At the DFT-LDA level, CsKO (space group F-43m, No. 216) shows a lattice constant a of 6.594 Å, a density of 4.356 g/cm³, a mean distance to the nearest neighbour of 2.855 Å, a shortest distance from O to its first shell of neighbours of 2.855 Å and a longest distance from O to its first shell of neighbours of 2.855 Å. According to rev-vdW-DF2, PtPdTeSe3 (space group Pc, No. 7) (+3% biaxial strain in the (001) plane) has a lattice constant a of 7.714 Å, a lattice constant b of 6.143 Å, a lattice constant c of 6.032 Å, a density of 7.739 g/cm³, a mean distance to the nearest neighbour of 2.489 Å and a shortest distance from Te to its first shell of neighbours of 2.584 Å. At the DFT-LDA level, Co2Pd (space group P-3m1) (+0.75% biaxial strain in the (0001) plane) shows a lattice constant a of 2.583 Å, a lattice constant c of 6.112 Å, a density of 10.55 g/cm³, a mean distance to the nearest neighbour of 2.437 Å, a shortest distance from Pd to its first shell of neighbours of 2.583 Å and a longest distance from Pd to its first shell of neighbours of 2.607 Å. At the PBE+U level, GdPtAu3B (space group P6/mmm, No. 191) shows a lattice constant a of 5.741 Å and a lattice constant c of 7.554 Å. At the GGA-PBEsol level, Ir2PtNiSi4 (space group Pm, No. 6) (-2% biaxial strain in the (001) plane) shows a lattice constant a of 5.211 Å, a lattice constant b of 3.422 Å, a lattice constant c of 6.096 Å, a density of 11.47 g/cm³, a mean distance to the nearest neighbour of 2.368 Å and a shortest distance from Si to its first shell of neighbours of 2.335 Å. At the GGA-PBEsol level, SnSiO4 (space group Cmmm, No. 65) (+0.5% biaxial strain in the (001) plane) shows a lattice constant a of 6.307 Å, a lattice constant b of 6.469 Å, a lattice constant c of 2.947 Å, a density of 5.823 g/cm³, a mean distance to the nearest neighbour of 1.844 Å and a shortest distance from Si to its first shell of neighbours of 1.770 Å. Experimentally, PbTiO3 (cubic, Pm-3m) at ambient pressure has a = 3.97 Å. Experimentally, PbTiO3 (macedonite, tetragonal perovskite, P4mm) at ambient pressure has a density of 7.82 g/cm³. At the GGA-PBEsol level, PbTiO3 (space group Pm-3m) (at 8 GPa) shows a lattice constant a of 3.869 Å, a density of 8.687 g/cm³, a mean distance to the nearest neighbour of 2.095 Å and a mean distance from the Pb site to its 12 nearest neighbours of 2.736 Å. At the GGA-PBE level, MnFe2 (space group P-3m1) (+0.75% biaxial strain in the (0001) plane) shows a lattice constant a of 4.042 Å, a lattice constant c of 2.417 Å, a density of 8.092 g/cm³, a mean distance to the nearest neighbour of 2.417 Å, a shortest distance from Mn to its first shell of neighbours of 2.417 Å and a longest distance from Mn to its first shell of neighbours of 2.470 Å. At the PBE+U level, GdMnSb3 (space group Pbcm, No. 57) shows a lattice constant a of 12.90 Å, a lattice constant b of 6.207 Å and a lattice constant c of 6.054 Å. At the GGA-PBE level, HfTiC (space group R3m, No. 160) (-0.5% biaxial strain in the (0001) plane) shows a lattice constant a of 3.183 Å, a lattice constant c of 15.11 Å, a density of 8.960 g/cm³, a mean distance to the nearest neighbour of 2.171 Å, a shortest distance from Hf to its first shell of neighbours of 2.268 Å and a longest distance from Hf to its first shell of neighbours of 2.268 Å. According to r²SCAN, Sn5Ge7 (space group C2, No. 5) (+1.5% biaxial strain in the (010) plane) has a lattice constant a of 9.030 Å, a lattice constant b of 8.880 Å, a lattice constant c of 7.655 Å, a density of 5.962 g/cm³, a mean distance to the nearest neighbour of 2.598 Å and a shortest distance from Sn to its first shell of neighbours of 2.679 Å. At the GGA-PBE level, Ba2TiSnO6 (space group P4/mmm, No. 123) shows a lattice constant a of 4.108 Å, a lattice constant c of 8.176 Å, a density of 6.464 g/cm³ and a mean distance to the nearest neighbour of 2.186 Å. According to GGA-PBEsol, TiTaCo2Al8 (space group Imm2, No. 44) (+1% biaxial strain in the (001) plane) has a lattice constant a of 4.091 Å, a lattice constant b of 6.904 Å, a lattice constant c of 12.27 Å, a density of 5.393 g/cm³, a mean distance to the nearest neighbour of 2.591 Å and a shortest distance from Ti to its first shell of neighbours of 2.645 Å. At the GGA-PBEsol level, VCrB7C (space group Pm, No. 6) (+1.5% biaxial strain in the (001) plane) shows a lattice constant a of 4.794 Å, a lattice constant b of 2.863 Å, a lattice constant c of 5.442 Å, a density of 4.238 g/cm³, a mean distance to the nearest neighbour of 1.791 Å and a shortest distance from C to its first shell of neighbours of 1.686 Å. At the r²SCAN level, MoV3O8 (space group Cm) shows a lattice constant a of 12.32 Å, a lattice constant b of 3.698 Å, a lattice constant c of 6.417 Å, a density of 4.564 g/cm³, a mean distance to the nearest neighbour of 1.809 Å and a β of the conventional cell of 110.4 °. At the GGA-PBE level, Fe2Co2PtNi (space group P4mm) (+2.4% biaxial strain in the (001) plane) shows a lattice constant a of 2.937 Å, a lattice constant c of 8.542 Å, a density of 10.89 g/cm³, a mean distance to the nearest neighbour of 2.472 Å, a shortest distance from Ni to its first shell of neighbours of 2.412 Å and a longest distance from Ni to its first shell of neighbours of 2.937 Å. According to rev-vdW-DF2, ReSTe (space group P-6m2) has a lattice constant a of 3.349 Å, a lattice constant c of 13.02 Å, a density of 9.084 g/cm³ and a mean distance to the nearest neighbour of 2.565 Å. In the lab, TaP (I41md) shows a = 3.32, c = 11.34 Å (body-centred tetragonal, non-centrosymmetric, single crystal, 300 K, x-ray diffraction) and a density of 11.143 g/cm³ (X-ray). At the DFT-LDA level, TaP (space group I41md) shows a lattice constant a of 3.297 Å, a lattice constant c of 11.24 Å, a density of 11.52 g/cm³ and a mean distance to the nearest neighbour of 2.501 Å. When unstrained AuAl2 (C1, Fm-3m) is measured, the density is 7.5 g/cm³. When unstrained AuAl2 (fluorite, Fm-3m) is measured, a = 6 Å (298 K). At the r²SCAN level, purple gold (AuAl2) (-0.5% uniaxial strain along [111]) shows a lattice constant a of 6.006 Å, a density of 7.694 g/cm³, a mean distance to the nearest neighbour of 2.596 Å, a shortest distance from Al to its first shell of neighbours of 2.596 Å, a longest distance from Al to its first shell of neighbours of 2.602 Å and a mean transverse strain of 0.141 %. Experiment gives Na2CO3 (C2/m) a = 8.905, b = 5.237, c = 6.045 Å (on the paper's own axes). Experiment gives unstrained Na2CO3 (C2/m) a density of 2.53 g/cm³ (printed as specific gravity). At the GGA-PBE level, natrite (Na2CO3) (-2.4% biaxial strain in the (001) plane) shows a lattice constant a of 8.744 Å, a lattice constant b of 5.211 Å, a lattice constant c of 6.303 Å, a density of 2.506 g/cm³, a mean distance to the nearest neighbour of 1.674 Å and a shortest distance from Na to its first shell of neighbours of 2.289 Å. At the GGA-PBE level, Zr3Co2Ga6 (space group Pmmn, No. 59) shows a lattice constant a of 5.400 Å, a lattice constant b of 8.654 Å and a lattice constant c of 7.669 Å. According to GGA-PBEsol, Ti2W5 (space group Fmmm, No. 69) (+0.75% uniaxial strain along [001]) has a lattice constant a of 3.138 Å, a lattice constant b of 4.475 Å, a lattice constant c of 31.36 Å, a density of 15.31 g/cm³, a mean distance to the nearest neighbour of 2.726 Å and a shortest distance from W to its first shell of neighbours of 2.725 Å. According to r²SCAN, In2AlP2Sb (space group Imm2, No. 44) has a lattice constant a of 4.203 Å, a lattice constant b of 4.250 Å, a lattice constant c of 17.97 Å, a density of 4.555 g/cm³, a mean distance to the nearest neighbour of 2.536 Å and a shortest distance from Al to its first shell of neighbours of 2.441 Å. According to DFT-LDA, Fe2CoPd3Ni2 (space group Pmmm, No. 47) (-1.5% biaxial strain in the (100) plane) has a lattice constant a of 3.639 Å, a lattice constant b of 3.651 Å, a lattice constant c of 7.124 Å, a density of 10.65 g/cm³, a mean distance to the nearest neighbour of 2.507 Å and a shortest distance from Pd to its first shell of neighbours of 2.499 Å. At the GGA-PBEsol level, Hf3Nb5N8 (space group Fmm2, No. 42) (-3% biaxial strain in the (001) plane) shows a lattice constant a of 5.832 Å, a lattice constant b of 10.65 Å, a lattice constant c of 10.63 Å, a density of 11.19 g/cm³, a mean distance to the nearest neighbour of 2.161 Å and a shortest distance from N to its first shell of neighbours of 2.151 Å. At the GGA-PBEsol level, Fe2Co4InAl (space group R-3m, No. 166) (+3.6% biaxial strain in the (0001) plane) shows a lattice constant a of 4.205 Å, a lattice constant c of 19.66 Å, a density of 8.095 g/cm³, a mean distance to the nearest neighbour of 2.384 Å, a shortest distance from Co to its first shell of neighbours of 2.343 Å and a longest distance from Co to its first shell of neighbours of 3.013 Å. At the rev-vdW-DF2 level, Sn2SSe (space group Pmn21) shows a lattice constant a of 4.117 Å, a lattice constant b of 11.54 Å, a lattice constant c of 4.378 Å, a density of 5.566 g/cm³ and a mean distance to the nearest neighbour of 2.708 Å. At the GGA-PBEsol level, RuNiGe4 (space group R-3m, No. 166) shows a lattice constant a of 4.057 Å, a lattice constant c of 20.12 Å, a density of 7.820 g/cm³, a mean distance to the nearest neighbour of 2.467 Å, a shortest distance from Ni to its first shell of neighbours of 2.445 Å and a longest distance from Ni to its first shell of neighbours of 2.479 Å. According to r²SCAN, In2TeS (space group Fmmm) (+2% biaxial strain in the (100) plane) has a lattice constant a of 6.930 Å, a lattice constant b of 11.98 Å, a lattice constant c of 12.01 Å, a density of 5.185 g/cm³, a mean distance to the nearest neighbour of 2.823 Å and a shortest distance from S to its first shell of neighbours of 2.504 Å. According to PBE+D3(BJ), InGaSSe (space group P-6m2, No. 187) (-1.5% biaxial strain in the (0001) plane) has a lattice constant a of 3.751 Å, a lattice constant c of 16.27 Å, a density of 4.951 g/cm³, a mean distance to the nearest neighbour of 2.495 Å, a shortest distance from In to its first shell of neighbours of 2.601 Å and a longest distance from In to its first shell of neighbours of 2.775 Å. According to r²SCAN, CuAgCr2Ti2S8 (space group Imm2, No. 44) (+2% uniaxial strain along [100]) has a lattice constant a of 7.230 Å, a lattice constant b of 7.178 Å, a lattice constant c of 9.974 Å, a density of 4.027 g/cm³, a mean distance to the nearest neighbour of 2.362 Å and a shortest distance from Ag to its first shell of neighbours of 2.417 Å. At the r²SCAN level, AuInSn (space group Amm2, No. 38) (+2% uniaxial strain along [001]) shows a lattice constant a of 4.665 Å, a lattice constant b of 9.254 Å, a lattice constant c of 13.66 Å, a density of 9.697 g/cm³, a mean distance to the nearest neighbour of 2.859 Å and a shortest distance from Au to its first shell of neighbours of 2.844 Å.